Task: estimate the r2SCAN+D4 result for beta-GeSe2 (P2_1/c, #14).
Answer: cell volume per atom 29.9 Å³ per atom

Q: What does DFT (r2SCAN) give for Ta2CS (P6_3/mmc, #194)?
A: The enthalpy of formation is -0.81 eV/atom.

Task: estimate the GW (G0W0@r2SCAN) result for Li4TiO4 (Cmcm, #63).
Answer: calculated energy band gap 7.87 eV

Q: What does hybrid DFT (HSE06) give for MgCdPN3 (Pna2_1, #33)?
A: The calculated energy band gap is 3.01 eV.

Q: What does DFT (r2SCAN) give for Ti12N (P-31m, #162)?
A: The enthalpy of formation is -0.32 eV/atom.

Task: estimate the DFT (r2SCAN) result for Na3Er4CuPd24O32 (Imm2) (remark: 4f moments left out).
Answer: net spin moment 0.00 Bohr magnetons per atom

Q: What does DFT (r2SCAN) give for the neutral Pt vacancy in Pt2Bi3 (R-3, #148)?
A: The vacancy-induced change in total magnetic moment is 0.00 μB.

Task: estimate the DFT (r2SCAN) result for MoO3 (Fdd2, #43).
Answer: cell volume per atom 15.2 Å³ per atom
As measured, MoO3 (Pnma) has a volume of 12.69 Å³/atom (diffraction).